Calculated properties

crystal	symmetry	system	experimental value	functional	remark	result
platinum	-	substitutional silicon atom, 1 of 27 replaced	-	r²SCAN+SOC	-	density of states within about 0.4 eV of the Fermi energy 1.186 states/eV per atom
NbMoSeTe3	P3m1	tantalum-for-niobium substitution, 1 of 4 replaced	-	rVV10	doubtful: a missing or small moment may come from starting with too little spin, or none	density of states within about 0.4 eV of the Fermi energy 0.579 states/eV per atom; total magnetic moment per cell 0.000 μ_B; max. atomic spin moment m_s 0.000 μ_B
WCl3Br	Immm	-	-	rVV10	-	volume 24.6 Å³ per atom
Mg3Rh2Cu	P4/mmm	(110) surface plane, thickness t = 8.9 Å	-	optB88-vdW	-	workfunction 3.96 eV
Hf2Rh6C	Fm-3m	(111) surface plane, thickness t = 4.6 Å	-	r²SCAN	-	average distance from each atom to its closest neighbor 2.171 Å; film thickness t from the outermost nuclear positions 2.216 Å; shortest interatomic distance 2.024 Å
La2PSe	C2/c	-	-	r²SCAN+SOC	-	density of states within about 0.4 eV of the Fermi energy 0.396 states/eV per atom
Rh3Pt	I4/mmm	(100) surface plane, thickness t = 9.5 Å	-	r²SCAN+D3(BJ)-ATM	-	γ_surf 2.80 J/m²
double perovskite Ca2FeReO6	-	-	a = 5.403, b = 5.528 Å (powder, X-ray diffraction, on the paper's own axes)	GGA-PBEsol	doubtful	length of lattice vector a 5.337 Å; b 5.528 Å; c lattice constant 9.285 Å; mass per unit volume 6.179 g/cm3; average distance from each atom to its closest neighbor 2.014 Å; conventional unit cell angle β 124.9 deg
Au2Sb	P6_3/mmc	(11-20) surface plane, thickness t = 6.2 Å	-	MS-PBEl	doubtful: it includes the strain energy of another functional's geometry	γ_surf 0.73 J/m²
Zn4SSe3	P-43m	neutral Zn vacancy, 32-atom cell	-	HSE06	doubtful	total magnetic moment per cell 0.250 μ_B; max. atomic spin moment m_s 0.038 μ_B
Hf4GePN2	P-6m2	neutral phosphorus vacancy defect, supercell size: 32 atoms	-	LDA	-	density of states within about 0.4 eV of the Fermi energy 0.412 states/eV per atom
trivanadium tetrasulfide	P6_3/m	chlorine-for-sulfur substitution (4-fold site), doped with 6.25% chlorine	-	GGA-PBEsol	-	density of states within about 0.4 eV of the Fermi energy 0.537 states/eV per atom
In4GaNAs4	I-4	neutral indium vacancy defect, relative to the pure elements, supercell of 30 atoms	-	LDA	doubtful: it includes the strain energy of another functional's geometry	formation energy 3.95 eV
YRuRh2C	P4/mmm	neutral Rh vacancy, 30-atom cell	-	r²SCAN	-	average outward breathing displacement of the defect's nearest neighbours -0.148 Å; maximum host-atom displacement 0.162 Å
Au2Cu3	R-3m	(0001) surface plane, thickness t = 3.6 Å	Cu0.6Au0.4 (alloy): mean surface energy 0.93 J/m² (1123 K)	EAM (force field)	-	γ_surf 1.42 J/m²
InSiS3	P-31m	free-standing 2D crystal, 3 ML	-	HSE12s	-	conduction band minimum below the vacuum level 4.32 eV
ZrSe5	Cmcm	free-standing 2D crystal, 2 ML	-	rev-vdW-DF2	-	cleavage energy E_cl 0.25 J/m²
Sc3ZnAl3Ge2	P31m	neutral germanium vacancy defect, relative to the pure elements, supercell of 27 atoms	-	GGA-PBEsol	-	formation energy 2.44 eV
CaPd3Si2	Imm2	hafnium-for-calcium substitution (site 2 of 2), 1 of 6 replaced	-	GGA-PBEsol	-	substitutional energy 1.64 eV
PdPtGe	P6_3mc	(10-10) surface plane, thickness t = 14.2 Å	-	r²SCAN+SOC	-	density of states within about 0.2 eV of the Fermi energy 0.379 states/eV per atom
double perovskite Ba2YSbO6	-	bismuth-for-antimony substitution, 1 of 4 replaced	-	r²SCAN	-	length of lattice vector a 8.475 Å; average nearest-neighbor distance at the 6-coordinate dopant site 2.077 Å; change in average atomic volume 1.454 %
AuAg4Sn	Amm2	(010) surface, 9.2 Å film	-	r²SCAN	-	γ_surf 0.81 J/m²
Hf3TaSe8	P2/m	sheet, 2 layers	-	rev-vdW-DF2	-	workfunction 5.17 eV
RuIrNi2Al4	R-3m	-	-	r²SCAN	-	length of lattice vector a 4.149 Å; c lattice constant 20.34 Å